Simulation summary

CuAlTe2 in I-42d by PBE+D3 => E_f -0.2 eV atom⁻¹
PdI2O6 in Pbca, No. 61, r2SCAN+rVV10 optimized structure by r2SCAN0 => computed VBM–CBM gap 3.9 eV
NbI5 in P-1 by revTPSS => E_f -0.4 eV atom⁻¹ [expt.: NbI5 (phase not stated): formation enthalpy = -268.6 kJ/mol (298 K)]
L12 YPd3 in Pm-3m by LAK => magnetic moment 0.0 Bohr magnetons per atom
rock-salt LiBr, r²SCAN-relaxed geometry by PBEsol (remark: on the structure from r²SCAN, of the electrons alone, at long wavelengths) => refr. index 1.87, birefringence magnitude 0.000 [expt.: refractive index = 1.784 (NaCl type, at 589 nm, 291 K)]
orthorhombic FeNdO3 by RPBE => atomic volume 12 Å^3/atom [expt.: volume = 11.82 Å³/atom (293 K, diffraction)]
orthorhombic ZrSrO3 in Pnma, No. 62, r²SCAN-relaxed geometry by an optimally tuned hybrid with spin-orbit coupling => computed VBM–CBM gap 6.0 eV
SrO2H2 in Pnma, No. 62 by HSE06 => computed VBM–CBM gap 5.8 eV
tetragonal MoBaO4 by HSEsol (remark: without LO-TO splitting) => maximum zone-center phonon frequency (no LO-TO splitting) 948 1/cm [expt.: highest zone-centre phonon = 892 cm⁻¹ (spontaneous Raman)]
double perovskite NbAlSr2O6 by HSE06 => atomic volume 12 Å^3/atom
Sn2ZnSr2OS6 in P-42_1m, No. 113 by r2SCANh => E_f -1.4 eV atom⁻¹
NiYGe3 in Cmmm, No. 65 by PBEsol => longitudinal sound speed 5.36 km/s, vT 3.14 km/s, characteristic Debye temperature Θ 398 K [expt.: Debye temperature = 236 K (from the heat capacity, on a single crystal)]
hcp Tm in P63/mmc by vdW-DF3-opt2 => a-axis length 3.509 Å, c 5.445 Å [expt.: a = 3.537, c = 5.562 Å (hcp, 293 K)]
Re2P in Pnma, No. 62 by r2SCAN+D4 => atomic volume 14 Å^3/atom [expt.: volume = 13.62 Å³/atom (diffraction)]
B33 NiZr by HSE06 => a-axis length 3.226 Å, unit-cell edge length b 10.051 Å, c 4.056 Å [expt.: a = 3.262, b = 9.972, c = 4.103 Å (orthorhombic Cmcm, 300 K, powder XRD, on the paper's own axes)]
celestite (SrSO4) by vdW-DF2 => E_f -2.3 eV atom⁻¹ [expt.: formation enthalpy = -1467 kJ/mol, or -2.534 eV/atom (orthorhombic)]
CdSr2Ge2OS6 in P-42_1m, No. 113, r²SCAN-relaxed geometry by an optimally tuned hybrid with spin-orbit coupling => computed Eg^dir 4.55 eV [expt.: band gap = 3.62 eV (tetragonal)]
MnPS3 in C2/m, on the r2SCAN+rVV10 structure by r2SCAN with its own U and V => computed VBM–CBM gap 2.8 eV [expt.: band gap = 2.94 eV (layered MPS3 structure, 5 K, optical)]
alpha-Cr by vdW-DF3-opt2 (remark: in its own antiferromagnetic order) => magnetic moment 0.0 Bohr magnetons per atom
rutile TiO2 in P4_2/mnm, No. 136 by revPBE+D3 => high-frequency dielectric constant ε∞ 7.79 [expt.: electronic permittivity = 7.37 (rutile, weighted mean over directions)]
monoclinic CrS by BLYP => a-axis length 4.024 Å, unit-cell edge length b 5.952 Å, c 6.147 Å, β angle 104.13 degrees
gamma-CuI in F-43m, No. 216 by r2SCAN+D3 => transverse optical phonon frequency at the Γ point 138 1/cm [expt.: zone-centre TO phonon = 127 cm⁻¹]
lawrencite (FeCl2) by PBEsol+U (remark: on the crystal relaxed again in that) => static dielectric constant 6
orthorhombic Cr3C2 by PBE => C33 494 GPa, C44 235 GPa, C66 242 GPa
Co2SiO4 in Pnma, No. 62 by BLYP => a-axis length 10.529 Å, unit-cell edge length b 6.044 Å, c 4.875 Å [expt.: a = 10.287, b = 5.989, c = 4.778 Å (55 K, diffraction, on the paper's own axes)]
GaTi2 in P6_3/mmc, No. 194 by PET-OMat (a learned potential that was trained on PBE), at its own relaxed structure and not DFT's => E_f -0.4 eV atom⁻¹ [expt.: formation enthalpy = -117 kJ/mol (powder, 298 K, direct synthesis calorimetry)]
Cr3B4 in Immm, No. 71 by PBE => atomic volume 8 Å^3/atom [expt.: volume = 8.20 Å³/atom (diffraction)]
Zn2MoO4(SeO3) in P21 by vdW-DF3-opt2 => atomic volume 14 Å^3/atom [expt.: volume = 13.87 Å³/atom (293 K, diffraction)]
α-Li3N, r²SCAN-relaxed geometry by G0W0 from r2SCAN => computed Eg^dir 2.52 eV
Ni2TmB2C in I4/mmm, No. 139 by r2SCAN+D4 => a-axis length 3.453 Å, c 10.466 Å [expt.: a = 3.487, c = 10.586 Å (295 K, neutron diffraction)]
rock-salt MgS in Fm-3m by MS2 => transverse optical phonon frequency at the Γ point 237 1/cm [expt.: zone-centre TO phonon = 237 cm⁻¹ (NaCl type)]
SrFe2As2 in I4/mmm by vdW-DF3-opt2 => atomic volume 18 Å^3/atom [expt.: volume = 19.04 Å³/atom (diffraction)]